Calculated properties

AuVO$_{3}$ (R$\bar{3}$, no. 148) was studied in PET-MAD-S 1.6 (machine-learned potential), where its mean atomic volume equals 12.2 Å³/atom.
Within MACE-MPA-0 (machine-learned potential), Mg$_{3}$Cd$_{3}$Se$_{2}$Te$_{4}$ (P3m1, no. 156) is found to have a Hill shear modulus of 12.26 GPa, a Young's modulus (Voigt–Reuss–Hill average) of 33.00 GPa, a stiffness matrix element C11 of 53.62 GPa, a stiffness matrix element C12 of 29.70 GPa, a stiffness matrix element C13 of 23.89 GPa and a stiffness matrix element C33 of 57.80 GPa.
Within PBEsol, CuAuInAlTe$_{4}$ (I$\bar{4}$, no. 82) (ε$_{biax}$ = +1.6% in the (110) plane, all other strains zero) is found to have a strain energy of 5.590 meV per atom and a mean in-plane stress σ$_{∥}$ (positive = tensile) of 1.837 GPa.
Within HSE06, NiAgCu$_{6}$ (Pmm2, no. 25) (biaxial ε$_{∥}$ = +1%, (010) plane) is found to have a computed band gap E$_{g}$ of 0.00 eV.
Within GAM, pyrite-type PbO2 (Pa-3) (+3% uniaxial strain along [111]) is found to have a mean atomic volume of 14.0 Å³/atom. When unstrained PbO2 (P42/mnm) is measured, the volume is 13.88 Å³/atom (diffraction).
Nd$_{2}$AlNO$_{3}$ (I4mm, no. 107) was studied in PBEsol+U+SOC, where its net magnetization equals 0.84 Bohr magnetons per atom.
In$_{4}$SbAs$_{3}$Ge$_{4}$S$_{4}$ (R3m, no. 160) was studied in MS0, where its computed band gap E$_{g}$ equals 0.00 eV.
Within AM05, BaTiP$_{2}$ (Cmcm, no. 63) is found to have a computed band gap E$_{g}$ of 0.00 eV.